DFT results

Q: What does HSE06 give for monoclinic LiSeAsS [Cm] (+1% biaxial strain in the (100) plane)?
A: The calculated direct band gap is 1.002 eV and the 50th-percentile optical transition energy is 1.726 eV.

Task: estimate the HSE06 result for monoclinic Cu2SiSe3 [Cc].
Answer: calculated direct band gap 1.420 eV and direction-averaged hole mass m_h (harmonic mean) 0.330 m0

Q: What does HSE06 give for Ga5Al3Sb6As2 [Cm]?
A: The calculated direct band gap is 1.170 eV.

Q: What does HSE06 give for cubic MnSTe [F-43m]?
A: The calculated direct band gap is 0.466 eV, the direction-averaged hole mass m_h (harmonic mean) is 0.530 m0, the G_H is 45.71 GPa, the Hill Young's modulus E_H is 113.7 GPa, the c11 is 123.9 GPa and the c12 is 49.04 GPa.

Q: What does HSE06 give for rhombohedral rubidium potassium zinc phosphide (Rb2K2ZnP2) [R-3m] (+3.6% uniaxial strain along [1-100], other dimensions held)?
A: The calculated direct band gap is 1.523 eV, the strain-induced change in total energy is 3.791 meV/atom and the uniaxial stress σ (positive in tension) is 0.894 GPa.

Q: What does B3LYP give for trigonal tin platinum sulfide (SnPtS4) [P3m1] (-3% biaxial strain in the (0001) plane, other dimensions held)?
A: The calculated direct band gap is 2.731 eV.

Experimentally, Cd2ZnSe3 (alloy, P63mc) has a band gap of 1.99 eV (295 K, photoluminescence).
Task: estimate the revPBE0 result for Cd2ZnSe3 [P3m1].
Answer: calculated direct band gap 2.423 eV

Q: What does r2SCAN give for HgCr2O4 [I41/amd] (-2% biaxial strain in the (100) plane)?
A: The calculated direct band gap is 1.381 eV.

Q: What does HSE06 give for rhombohedral silver copper selenide (Ag3CuSe2) [R32] (-1.5% biaxial strain in the (11-20) plane)?
A: The calculated direct band gap is 0.779 eV, the strain-induced change in total energy is 2.647 meV/atom and the mean in-plane stress σ_∥ (positive = tensile) is -1.326 GPa.

Q: What does HSE06 give for monoclinic Ca4H6BrCl [C2/m] (-1.5% uniaxial strain along [010])?
A: The calculated direct band gap is 2.825 eV, the strain-induced change in total energy is 0.756 meV/atom and the uniaxial stress σ (positive in tension) is -1.015 GPa.

Task: estimate the HISS result for rhombohedral lithium scandium bismuth oxide (LiSc2BiO6) [R3] (-2.25% biaxial strain in the (0001) plane).
Answer: calculated direct band gap 4.932 eV and direction-averaged hole mass m_h (harmonic mean) 1.747 m0

Q: What does r2SCAN give for arsenopyrite-type iridium pernitride?
A: The calculated direct band gap is 1.017 eV.

Task: estimate the rVV10 result for monoclinic C12H16ZnN2S8 [C2/m].
Answer: calculated direct band gap 1.099 eV

Task: estimate the r2SCAN result for monoclinic InB3P3As [Cm] (remark: doubtful: the gap is so narrow that the bands may be crossed or inverted).
Answer: calculated direct band gap 0.416 eV

Q: What does r2SCAN give for orthorhombic yttrium copper sulfide (YCuS2) [Pnma]?
A: The calculated direct band gap is 1.986 eV.

Task: estimate the rVV10 result for CBr2Se4 [Pna21].
Answer: calculated direct band gap 1.125 eV

When CaSe (phase not stated) is measured, the smallest direct gap is 4.9 eV (2 K, at X).
Q: What does LDA+SOC give for CaSe [P63/mmc]?
A: The calculated direct band gap is 2.087 eV.

Q: What does GLLB-SC give for orthorhombic tribromofluoromethane [Pnma]?
A: The calculated direct band gap is 5.227 eV.

Q: What does r2SCAN+D3(BJ) give for rhombohedral Sc2CI2 [R-3m] (started as C2/m)?
A: The calculated direct band gap is 1.371 eV.

Q: What does GW (G0W0 from r2SCAN) give for tetragonal gallium aluminum nitride (GaAl4N5) [I-4] (+2% uniaxial strain along [110])?
A: The calculated direct band gap is 5.176 eV.

Q: What does CAM-B3LYP+SOC give for rhombohedral scandium aluminum nitride (Sc4Al3N7) [R3m]?
A: The calculated direct band gap is 5.480 eV.

Q: What does TPSS give for Fe2Al3Ga [C2]?
A: The calculated direct band gap is 0.654 eV.

Q: What does PBEsol give for tetragonal HfZrSiO6 [I4mm] (on the lattice of HfZrTiO6)?
A: The calculated direct band gap is 1.037 eV.

Q: What does DSH give for Mg3MoN4 [Pmn21] (-0.75% biaxial strain in the (010) plane)?
A: The calculated direct band gap is 5.143 eV.

Q: What does GLLB-SC give for NaAuC2 [P4/mmm] (+2% biaxial strain in the (001) plane)?
A: The calculated direct band gap is 3.183 eV.

Q: What does WC give for monoclinic MgIn2Se2S2 [C2]?
A: The calculated direct band gap is 1.250 eV.

Task: estimate the TPSS result for cubic calcium metasilicate perovskite (-2.25% biaxial strain in the (001) plane).
Answer: calculated direct band gap 5.922 eV

Q: What does HSE06 give for orthorhombic lanthanum yttrium oxide [Imma]?
A: The calculated direct band gap is 5.272 eV and the direction-averaged hole mass m_h (harmonic mean) is 1.126 m0.

Q: What does MGGAC give for monoclinic Hf2TeSeH2Br2 [Pm]?
A: The calculated direct band gap is 2.264 eV.

Q: What does HSE06 give for trigonal InSiO3 [P-31m]?
A: The calculated direct band gap is 3.502 eV and the direction-averaged hole mass m_h (harmonic mean) is 0.971 m0.

Q: What does DD-r2SCANH give for orthorhombic carbon dioxide [Pbcn] (at 2 GPa)?
A: The calculated direct band gap is 11.74 eV.

Task: estimate the HSE06+D3(BJ) result for monoclinic C7H10O5 [P21] (at 0.5 GPa).
Answer: calculated direct band gap 6.363 eV